{"formula": "Cu2Ti3O8", "sg": "C2/m, monoclinic", "case": "V_Ti (q = 0) (site 1 of 2), 26 atoms per supercell", "xc": "HSE06", "remark": "not the ground state", "calculated largest spacing between adjacent energy levels near the Fermi level [eV]": 1.625, "calculated highest occupied to lowest unoccupied eigenvalue gap [eV]": 0.981, "net spin magnetization integrated over the cell [μB]": 0.000, "max. atomic spin moment m_s [μB]": 0.001}
{"formula": "RbMgSbBr6", "sg": "P312, trigonal", "case": "Cl_Br, with 16.7% chlorine", "xc": "MN15", "calculated largest spacing between adjacent energy levels near the Fermi level [eV]": 5.360, "calculated highest occupied to lowest unoccupied eigenvalue gap [eV]": 5.360}
{"formula": "fergusonite lanthanum orthoniobate", "case": "As_Nb, 1 of 4 replaced", "xc": "DD-r2SCANH", "calculated largest spacing between adjacent energy levels near the Fermi level [eV]": 6.859, "calculated highest occupied to lowest unoccupied eigenvalue gap [eV]": 6.859, "measured": "undoped LaNbO4 (monoclinic fergusonite, C2/c): band gap 4.35 eV (powder, UV-vis diffuse reflectance)"}
{"formula": "Rb2B2Se7", "sg": "P-1", "case": "C substituting for B, 1 in 8", "xc": "r²SCAN", "remark": "doubtful", "calculated largest spacing between adjacent energy levels near the Fermi level [eV]": 0.822}
{"formula": "AgNCO", "sg": "R-3, rhombohedral", "xc": "HSE06", "calculated largest spacing between adjacent energy levels near the Fermi level [eV]": 4.228, "calculated highest occupied to lowest unoccupied eigenvalue gap [eV]": 4.228}
{"formula": "BaZrSiO5", "sg": "C2/c", "xc": "HSE06", "calculated largest spacing between adjacent energy levels near the Fermi level [eV]": 5.672, "calculated highest occupied to lowest unoccupied eigenvalue gap [eV]": 5.672}
{"formula": "CaAlTaO5", "sg": "C2/c, monoclinic", "xc": "HSE06", "calculated largest spacing between adjacent energy levels near the Fermi level [eV]": 5.502, "calculated highest occupied to lowest unoccupied eigenvalue gap [eV]": 5.502}
{"formula": "Sn2GeSiO8", "sg": "Imm2, orthorhombic", "case": "W_Sn (site 2 of 2), 1 of 8 replaced", "xc": "r²SCAN", "remark": "doubtful", "calculated largest spacing between adjacent energy levels near the Fermi level [eV]": 1.336}
{"formula": "ZrGe2Si3N8", "sg": "Imm2, orthorhombic", "case": "Zr_Ge (q = 0), 28 atoms per supercell", "xc": "AM05", "calculated largest spacing between adjacent energy levels near the Fermi level [eV]": 1.792, "calculated highest occupied to lowest unoccupied eigenvalue gap [eV]": 1.792}
{"formula": "ringwoodite (dimagnesium silicate)", "xc": "r²SCAN", "calculated largest spacing between adjacent energy levels near the Fermi level [eV]": 5.961, "calculated highest occupied to lowest unoccupied eigenvalue gap [eV]": 5.961, "measured": "Mg2SiO4 (forsterite, Pnma): band gap 8.7 eV (300 K, normal-incidence specular reflectance)"}
{"formula": "rhombohedral tetraaluminium tricarbide", "case": "Cr_Al (4-fold site), 1 of 36 replaced", "xc": "HSE06", "calculated largest spacing between adjacent energy levels near the Fermi level [eV]": 1.021, "calculated highest occupied to lowest unoccupied eigenvalue gap [eV]": 1.021, "net spin magnetization integrated over the cell [μB]": 3, "max. atomic spin moment m_s [μB]": 2.420, "measured": "undoped Al4C3 (R-3m): band gap 2.0 eV (approximate value)"}
{"formula": "Ruddlesden-Popper Sr2TiO4", "sg": "I4/mmm", "case": "Se substituting for O (next to 2 Ti), 1 in 20", "xc": "HSE06", "calculated largest spacing between adjacent energy levels near the Fermi level [eV]": 2.838, "calculated highest occupied to lowest unoccupied eigenvalue gap [eV]": 2.838, "measured": "undoped Sr2TiO4 (I4/mmm): band gap 3.52 eV (powder, 295 K, diffuse reflectance)"}
{"formula": "NaCd2GaO4", "sg": "I-42m, tetragonal", "case": "V_O (q = 0), 40 atoms per supercell", "xc": "HSE06", "calculated largest spacing between adjacent energy levels near the Fermi level [eV]": 2.248, "calculated highest occupied to lowest unoccupied eigenvalue gap [eV]": 2.248}
{"formula": "Ga2Al2As3Sb", "sg": "P3m1, trigonal", "xc": "r²SCAN", "calculated largest spacing between adjacent energy levels near the Fermi level [eV]": 0.317, "calculated highest occupied to lowest unoccupied eigenvalue gap [eV]": 0.317}
{"formula": "stannite Cu2HgSiTe4", "case": "Bi_Hg, 1 of 5 replaced", "xc": "rev-vdW-DF2", "calculated largest spacing between adjacent energy levels near the Fermi level [eV]": 0.326, "calculated highest occupied to lowest unoccupied eigenvalue gap [eV]": 0.000}
{"formula": "BaTiO3", "sg": "C2221", "case": "Rb substituting for Ba (site 2 of 2), 1 in 6", "xc": "HSE06", "remark": "doubtful", "calculated largest spacing between adjacent energy levels near the Fermi level [eV]": 1.923, "measured": "undoped BaTiO3 (tetragonal perovskite): band gap 3.2 eV (approximate value)"}
{"formula": "NbGaF6", "sg": "P312, trigonal", "xc": "LDA", "calculated largest spacing between adjacent energy levels near the Fermi level [eV]": 3.220, "calculated highest occupied to lowest unoccupied eigenvalue gap [eV]": 3.220}
{"formula": "half-Heusler TiPdGe", "xc": "PBEsol", "calculated largest spacing between adjacent energy levels near the Fermi level [eV]": 0.700, "calculated highest occupied to lowest unoccupied eigenvalue gap [eV]": 0.700}
{"formula": "Se", "sg": "P212121", "xc": "PBEsol", "calculated largest spacing between adjacent energy levels near the Fermi level [eV]": 1.316, "calculated highest occupied to lowest unoccupied eigenvalue gap [eV]": 1.316, "measured": "Se (trigonal): band gap 1.8 eV (300 K, direct)"}
{"formula": "BaCaZnS3", "sg": "Cmcm, orthorhombic", "case": "Ca_i (q = 0), 36 atoms per supercell", "xc": "HSE06", "calculated largest spacing between adjacent energy levels near the Fermi level [eV]": 2.873, "calculated highest occupied to lowest unoccupied eigenvalue gap [eV]": 0.000}
{"formula": "Y3In3Ga2N8", "sg": "Pm", "case": "neutral In-on-Y antisite (site 3 of 3), 32-atom cell", "xc": "r²SCAN", "calculated largest spacing between adjacent energy levels near the Fermi level [eV]": 0.960, "calculated highest occupied to lowest unoccupied eigenvalue gap [eV]": 0.960}
{"formula": "Ba4B2N4O", "sg": "Cmce, orthorhombic", "case": "Al_B, 1 of 8 replaced", "xc": "DD-RSH-CAM", "calculated largest spacing between adjacent energy levels near the Fermi level [eV]": 4.120, "calculated highest occupied to lowest unoccupied eigenvalue gap [eV]": 4.120}
{"formula": "YScInN3", "sg": "Pmmn, orthorhombic", "case": "Sn_In, 1 of 8 replaced", "xc": "r2SCAN+rVV10", "calculated largest spacing between adjacent energy levels near the Fermi level [eV]": 1.556, "calculated highest occupied to lowest unoccupied eigenvalue gap [eV]": 0.000}
{"formula": "PbRuTeO6", "sg": "P312, trigonal", "case": "Pb_i (q = 0), 27 atoms per supercell", "xc": "r²SCAN", "calculated largest spacing between adjacent energy levels near the Fermi level [eV]": 0.345, "calculated highest occupied to lowest unoccupied eigenvalue gap [eV]": 0.345}
{"formula": "lanthanum diselenide (LaSe2)", "sg": "Pma2, orthorhombic", "case": "S_Se (site 4 of 4), 1 of 16 replaced", "xc": "TASK", "calculated largest spacing between adjacent energy levels near the Fermi level [eV]": 1.130, "calculated highest occupied to lowest unoccupied eigenvalue gap [eV]": 1.130, "measured": "LaSe2 (P21/c): band gap 1.06 eV (film, optical transmission)"}
{"formula": "CaAl2Te4", "sg": "I422, tetragonal", "xc": "PBEsol+D3", "calculated largest spacing between adjacent energy levels near the Fermi level [eV]": 1.481, "calculated highest occupied to lowest unoccupied eigenvalue gap [eV]": 1.481}
{"formula": "ScCuSe2", "sg": "P2/m, monoclinic", "case": "Te_Se (next to 2 Cu and 3 Sc), 1 of 16 replaced", "xc": "GW (G0W0 from r2SCAN)", "calculated largest spacing between adjacent energy levels near the Fermi level [eV]": 0.996, "calculated highest occupied to lowest unoccupied eigenvalue gap [eV]": 0.996}
{"formula": "Cd3Zn2S3Te2", "sg": "Cm, monoclinic", "case": "Hg_Cd (site 2 of 3), 1 of 9 replaced", "xc": "HISS", "calculated largest spacing between adjacent energy levels near the Fermi level [eV]": 1.746, "calculated highest occupied to lowest unoccupied eigenvalue gap [eV]": 1.746}
{"formula": "rock salt zinc monoxide", "xc": "HSE06", "calculated largest spacing between adjacent energy levels near the Fermi level [eV]": 2.665, "calculated highest occupied to lowest unoccupied eigenvalue gap [eV]": 2.665, "measured": "ZnO (wurtzite, P63mc): band gap 3.4 eV (300 K)"}
{"formula": "β-trigermanium tetranitride", "case": "Ir_Ge, 1 of 18 replaced", "xc": "HSE12s", "calculated largest spacing between adjacent energy levels near the Fermi level [eV]": 1.902, "calculated highest occupied to lowest unoccupied eigenvalue gap [eV]": 1.902, "net spin magnetization integrated over the cell [μB]": 1, "max. atomic spin moment m_s [μB]": 0.411}
{"formula": "Ge2Bi2Te5", "sg": "P1", "xc": "PBE0", "calculated largest spacing between adjacent energy levels near the Fermi level [eV]": 1.222, "calculated highest occupied to lowest unoccupied eigenvalue gap [eV]": 1.222}
{"formula": "orthorhombic dicadmium stannate", "case": "Hf_Cd, 1 of 8 replaced", "xc": "r²SCAN", "calculated largest spacing between adjacent energy levels near the Fermi level [eV]": 1.017, "calculated highest occupied to lowest unoccupied eigenvalue gap [eV]": 0.000}